First-principles data

At the SevenNet-l3i5 (machine-learned potential) level, an indium-for-thallium substitution in Tl2TeCl2Br4 (space group C2/m) (substituted fraction x = 1/8) shows a substitution energy of 0.5 eV.
At the rev-vdW-DF2 level, ordered WSe1.5Te0.5 (space group Pm) shows a ΔHf of -0.4 eV/atom.
According to r²SCAN, a neutral He interstitial in Ti6InBi (space group Pm-3) (32-atom cell, from the pure elements) has a defect formation enthalpy ΔHf of 2.7 eV.
At the r2SCAN+rVV10 level, Mo substituting for Cr in La2Cr2C3 (space group C2/m) (1 in 8) shows a DOS near EF (about ±0.4 eV) of 0.619 states/eV per atom.
According to r2SCAN-L, a gallium-for-silicon substitution in magnesium ruthenium rhodium silicide MgRuRhSi (space group F-43m) (substituted fraction x = 1/8) (remark: doubtful: it includes the strain energy of another functional's geometry) has a substitution energy of 0.6 eV.
At the r²SCAN level, the (100) surface plane of Zr8Cu intermetallic (space group I4/mmm) (film 18.9 angstroms in thickness) shows a work function Φ of 3.4 eV.
At the PBEsol+DMFT level, the (100) surface plane of VMn2Al5 intermetallic (space group I4/mmm) (film 3.8 angstroms in thickness) shows a largest paramagnetic-state d-shell local moment at long times of 3.038 Bohr magnetons and a largest instantaneous d-shell magnetic moment of 3.289 Bohr magnetons.
Measurements on ZrNCl (R-3m) find a band gap of 2.5 eV. According to GW (G₀W₀@r2SCAN), FeOCl-type zirconium chloronitride has a computed band gap Eg of 2.9 eV.